DFT results

| crystal | space group | case | functional | remark | result | measured |
|---|---|---|---|---|---|---|
| CPbSnTi | No. 25 | under 3 GPa | PBE+D3(BJ) | - | lattice constant a 3.426 Å; lattice constant b 3.471 Å; lattice constant c 7.015 Å; density 7.680 g/cm³; mean distance to the nearest neighbour 2.247 Å; shortest distance from Sn to its first shell of neighbours 2.131 Å | - |
| TiO2 | Pnma | +0.75% shear strain between [100] and [010] | DFT (PBEsol) | - | lowest optical phonon at the zone centre (negative if imaginary) 31.07 cm⁻¹; mean electronic relative permittivity 4.350; long-wavelength refractive index (mean over directions) 2.086 | unstrained TiO2 (anatase, I41/amd): refractive index 2.6 (at 589 nm, single listed index); unstrained TiO2 (rutile, P42/mnm): electronic permittivity 7.37 (weighted mean over directions) |
| potassium trisulfide (K2S3) | No. 36 | under biaxial strain of -1.5% in the (001) plane | r2SCAN+D3(BJ)-ATM | - | energy relative to the unstrained cell 1.691 meV/atom; mean in-plane stress, positive in tension -0.681 GPa | - |
| platinum monogermanide (PtGe) | No. 221 | - | DFT (PBE) | - | elastic constant C44 5.01 GPa; Poisson's ratio (Hill average) 0.473; longitudinal speed of sound in a polycrystal 3.330 km/s; elastic Debye temperature 100.9 K | PtGe (orthorhombic MnP-type, Pnma): Debye temperature 274 K (ceramic, calorimetric, low-temperature specific heat fit below 6 K) |
| arsenic triselenide (As2Se3) | - | free-standing 2D crystal, uniaxial strain εxx = -1.6%, x ∥ shortest lattice vector | DFT-LDA | - | electron affinity 4.08 eV | - |
| GeSi3 | P3m1 | - | SevenNet-l3i5 (machine-learned potential) | - | volume 21.2 Å³ per atom | - |
| silver tetraiodomercurate (Ag2HgI4) | No. 82 | - | DFT (PBEsol) | - | lattice constant a 6.306 Å; lattice constant c 12.63 Å; density 6.111 g/cm³; mean distance to the nearest neighbour 2.795 Å; shortest distance from Ag to its first shell of neighbours 2.790 Å; longest distance from Ag to its first shell of neighbours 2.792 Å | a = 6.33, c = 12.624 Å (β), density 6.02 g/cm³ |
| B2Ni13Y3 | No. 191 | under 4.5 GPa | DFT (PBE) | - | density of states within about 0.4 eV of the Fermi level 0.758 states/eV per atom; largest spin moment on one atom 0.003 μB | - |
| Pb4CCl4 | I4/mmm | - | DFT (PBE) | doubtful | density of states within about 0.2 eV of the Fermi level 0.271 states/eV per atom | - |
| TaTiC2 | P63mc | at 5 GPa | DFT (PBE) | - | calculated band gap 0.00 eV | - |
| MoSe2Te2W | No. 156 | under biaxial strain of +2% in the (0001) plane | HSE06@PBE | doubtful: the step to a band edge, which was taken from another method's bands, may not hold here | calculated smallest direct gap 1.516 eV | - |
| GeSi3W2 | No. 38 | - | r2SCAN meta-GGA | - | volume 13.8 Å³ per atom | - |
| NbS4W | No. 187 | at the lattice parameters of NbWSe4 | r2SCAN+rVV10 | - | density of states within about 0.2 eV of the Fermi level 0.502 states/eV per atom | - |
| AsGaInSb | No. 119 | - | PBE0 | - | calculated band gap 0.65 eV | - |
| S3Se5W4 | No. 6 | under +3.6% shear between [010] and [001] | DFT-LDA | - | calculated smallest direct gap 1.181 eV | - |
| cobalt monophosphide (CoP) | No. 187 | - | DFT (PBEsol) | - | density of states within about 0.2 eV of the Fermi level 0.743 states/eV per atom; mean Fermi velocity 3.861 10⁵ m/s; energy relative to the Pnma structure 268.9 meV/atom | - |
| HfZr3O8 | C222 | +3% biaxial strain in the (100) plane, other dimensions held | DFT-LDA | - | mean electron effective mass 0.65 electron masses | - |
| η-Fe5Si3 | - | - | r2SCAN+rVV10 | - | density of states within about 0.4 eV of the Fermi level 0.669 states/eV per atom; spin polarisation near the Fermi level -59.53 %; largest spin moment on one atom 2.272 μB | ordered moment 1.05 μB (Mn5Si3 type, for Fe, one of two inequivalent Fe sites) |
| In2Ga3AlP6 | P3m1 | - | GFN1-xTB (tight binding) | - | shear modulus (Hill average) 32.82 GPa; Young's modulus (Hill average) 85.27 GPa; elastic constant C11 115.5 GPa; elastic constant C12 49.31 GPa; elastic constant C13 40.09 GPa; elastic constant C33 148.9 GPa | - |
| BaO9Sn3Sr2 | No. 123 | - | r2SCAN+rVV10 | doubtful: it includes the strain energy of another functional's geometry | formation energy -2.57 eV per atom | - |
| Zn2NCl | R3m | +2% biaxial strain in the (0001) plane | PBE+D3 | - | energy relative to the unstrained cell 7.493 meV/atom; mean in-plane stress, positive in tension 3.583 GPa | - |
| AlGaP2 | No. 8 | -0.75% uniaxial strain parallel to [010] | DFT (PBE) | - | longest distance from Al to its first shell of neighbours 2.381 Å; mean transverse strain 0.174 % | - |
| CdMg6S8Zn | No. 65 | - | r2SCAN meta-GGA | doubtful: it includes the strain energy of another functional's geometry | formation energy -1.42 eV per atom | - |
| thorium titanate (ThTi2O6) | No. 15 | - | r2SCAN meta-GGA | - | hole mass (harmonic mean over directions) 2.394 m_e | - |
| Cu2FeSnSe4 | Fmm2 | -0.8% biaxial strain in the (100) plane | MACE-MPA-0 (machine-learned potential) | - | energy relative to the unstrained cell 0.817 meV/atom; mean in-plane stress, positive in tension -0.697 GPa | - |
| ScTiN2 | Pmmn | - | DFT (PBEsol) | - | calculated band gap 0.00 eV | - |
| C2TaZr | No. 123 | - | PW91 | - | volume 12.0 Å³ per atom | - |
| Ag2AuSn | Pmm2 | - | DFT (PBE) | - | volume 19.5 Å³ per atom | - |
| BiO6Pb2Ta | No. 87 | - | HSE06@PBE | - | calculated smallest direct gap 2.954 eV | - |
| AlGaSb2 | No. 160 | under biaxial strain of +1.2% in the (0001) plane | PET-OMAD-S (machine-learned potential) | - | lowest optical phonon at the zone centre (negative if imaginary) 48.78 cm⁻¹ | - |
| Al4As5Ga | No. 44 | - | HSE06@PBE | - | calculated band gap 2.04 eV | - |
| AlAs2In2P | No. 156 | - | PET-OMAD-S (machine-learned potential) | - | bulk modulus 61 GPa | - |